DFT results

Crystal  Symmetry  System  experiment  Functional  Remark  Result
Cs₃RbF₄  Pm3̄m  -  -  DFT-PBE  -  effective mass of electrons 0.43 mₑ
β-mercury sulfide  -  under 3 GPa pressure  HgS (F-43m) at ambient pressure: volume = 25.05 Å³/atom (diffraction)  SevenNet-0 (machine-learned potential)  -  atomic volume 25.6 Å^3/atom
TaWC  P3m1  -  -  DFT-r2SCAN  -  elastic stiffness coefficient c13 194.5 GPa; elastic stiffness coefficient c33 554.1 GPa; elastic stiffness coefficient c44 161.5 GPa; direction-averaged Drude plasma frequency 5.827 eV; ω_p (basal plane) 5.608 eV; free-carrier plasma energy in the c direction 6.241 eV
Mo  Im-3m  +0.8% biaxial strain in the (001) plane  Mo (Im-3m): product of resistivity and mean free path = 7.7 10⁻¹⁶ Ω m² (film, 295 K, by Fuchs' model, Fuchs-Sondheimer fit of resistivity against thickness); unstrained Mo (Im-3m): plasma energy = 7.2 eV (295 K, Drude fit), plasma energy = 7.46 eV (Drude fit by eye to infrared optical constants)  DFT (LDA)  -  N(E) within ~0.2 eV of E_F 0.634 states/eV per atom; mean magnitude of the group velocity on the Fermi surface 7.877 10⁵ m/s; direction-averaged Drude plasma frequency 8.755 eV; ω_p (basal plane) 8.718 eV; free-carrier plasma energy in the c direction 8.827 eV; direction-averaged ρλ 5.888 10⁻¹⁶ Ω m²
3R-copper aluminum oxide  -  (0001) biaxial strain, ε_∥ = -3%, ε_⊥ = 0  -  rigid-ion Morse (force field)  -  E_strained − E_unstrained 23.66 meV/atom; average in-plane normal stress (+ tensile, − compressive) -13.75 GPa
YGaN₂  P4̄m2  under 2.5 GPa pressure  -  DFT-r2SCAN  -  lattice parameter a 3.454 Å; unit cell dimension c 4.827 Å; crystal density 5.381 g/cc; average nearest-neighbor distance 2.061 Å; shortest bond length from Ga to its first coordination sphere 2.009 Å; maximum distance from Ga to its first-shell neighbors 2.009 Å
zinc silicon nitride (ZnSiN₂)  R3m  (112̄0) biaxial strain, ε_∥ = +4.5%, ε_⊥ = 0  -  DFT-PBEsol  -  average nearest-neighbor distance 1.806 Å; shortest bond length from N to its first coordination sphere 1.681 Å; maximum distance from N to its first-shell neighbors 2.274 Å
HfZrCO  P3m1  -  -  DFT-PBEsol  -  crystal density 10.20 g/cc; average nearest-neighbor distance 2.267 Å; lattice parameter a 3.174 Å; unit cell dimension c 5.558 Å; avg. NN distance at the O site (6 neighbors) 2.358 Å
SiGe  P3m1  -  Si0.5Ge0.5 (diamond-type random alloy, Fd-3m): highest zone-centre phonon = 490 cm⁻¹ (film, 300 K, Raman scattering)  PET-OMAD-S (machine-learned potential)  without LO-TO splitting  highest optical phonon frequency at Γ 460 cm-1
gray tin (tin)  -  uniaxial strain ∥ [111]: -2%  unstrained Sn (Fd-3m): volume = 34.19 Å³/atom (diffraction)  DFT-r2SCAN  -  atomic volume 35.0 Å^3/atom
LuAu2  I4/mmm  on the lattice of ScAu2  -  DFT-PBEsol  -  phonon-limited basal-plane resistivity at 300 K 6.614 μΩ cm; c-axis electron-phonon resistivity at 300 K 6.459 μΩ cm; λ_e-ph 0.147; electronic MFP λ_e (T = 300 K) 23.67 nm
Li2O  Fm-3m  +2.4% biaxial strain in the (111) plane  unstrained Li2O (Fm-3m): volume = 8.22 Å³/atom (diffraction)  PBE+D3  -  atomic volume 8.1 Å^3/atom
3C-SiC  F-43m  -1.2% biaxial strain in the (001) plane  unstrained SiC (β (cubic), F-43m): bulk modulus = 224 GPa  DFT-PBEsol  -  compression modulus 236 GPa
Zr₂HfCN₂  I4/mmm  -  -  PET-OMAD-S (machine-learned potential)  without LO-TO splitting  highest optical phonon frequency at Γ 584 cm-1
B1 lead selenide  -  -  thermal conductivity = 1.7 W/(m K) (cubic, single crystal, 300 K)  DFT-PBEsol  -  isotropic average of the lattice thermal conductivity tensor at 300 K 1.918 W/m-K; direction-averaged lattice contribution to the thermal conductivity at 300 K with every element isotopically pure 1.928 W/m-K
rock-salt yttrium monosulfide  Fm3̄m  uniaxial ε_[110] = +2%, ε_⊥ = 0  -  DFT-PBEsol  without LO-TO splitting  highest optical phonon frequency at Γ 299 cm-1
CdCS₃  R3̄c  -  -  DFT (LDA)  doubtful  directionally averaged hole effective mass (harmonic mean) 0.822 mₑ
Al₂PAs  P3m1  -  -  DFT-HSE06  -  calculated energy gap 2.41 eV
rock-salt strontium telluride  -  biaxial ε_∥ = +1.6%, (001) plane  -  PET-OMat-S (machine-learned potential)  -  E_strained − E_unstrained 4.764 meV/atom; average in-plane normal stress (+ tensile, − compressive) 1.196 GPa
CdZnS₂  P4̄m2  -  -  DFT-PBEsol  -  calculated E_g^dir 1.357 eV
zinc-blende cadmium telluride  -  under 1.5 GPa pressure  CdTe (F-43m) at ambient pressure: band gap = 1.45 eV (bulk)  GLLB-SC  -  calculated energy gap 1.58 eV
Na₂Zn  I4/mcm  -  -  optB88-vdW  -  atomic volume 25.2 Å^3/atom
cubic ReO3  Pm-3m  -1% biaxial strain in the (111) plane  ReO3 (Pm-3m): plasma energy = 5.5 eV (by Drude analysis of optical data, on a bulk sample); unstrained ReO3 (Pm-3m): plasma energy = 5.5 eV  DFT-PBEsol  -  mean magnitude of the group velocity on the Fermi surface 8.860 10⁵ m/s; direction-averaged Drude plasma frequency 5.867 eV; ω_p (basal plane) 5.840 eV; free-carrier plasma energy in the c direction 5.919 eV; direction-averaged ρλ 12.83 10⁻¹⁶ Ω m²; resistivity–mean free path product in the basal plane 12.88 10⁻¹⁶ Ω m²
Al3P2As  P3m1  -  -  DFT-PBE  -  effective mass of electrons 0.33 mₑ